Simulation summary

Sc2TeS (P63/mmc) by OFR2 -> average volume per atom 20.5 Å^3/atom
Sc3As2 (R-3m, no. 166) by hybrid DFT (HSE06) -> average volume per atom 22.4 Å^3/atom [experiment: Sc3As2 (Pnma): volume 20.49 Å³/atom (diffraction)]
PNS (P32, no. 145) by TM -> average volume per atom 15.9 Å^3/atom
ordered CsLiSe0.5Te0.5 (P4mm, no. 99) by AM05 -> average volume per atom 32.0 Å^3/atom
AcSCl (F-43m, no. 216) by DFT (r2SCAN) -> average volume per atom 29.3 Å^3/atom
ordered PbSnSeTe0.5S0.5 (Cm, no. 8), -0.8% axial strain in the [010] direction by PET-OMAD-S (machine-learned potential) -> average volume per atom 27.8 Å^3/atom
ordered Sc0.75In0.25N (Pm-3m, no. 221), 2.5 GPa by MACE-MPA-0 (machine-learned potential) -> average volume per atom 11.7 Å^3/atom
YbLuCo4 (I-4m2) by MACE-MPA-0 (machine-learned potential) -> average volume per atom 14.9 Å^3/atom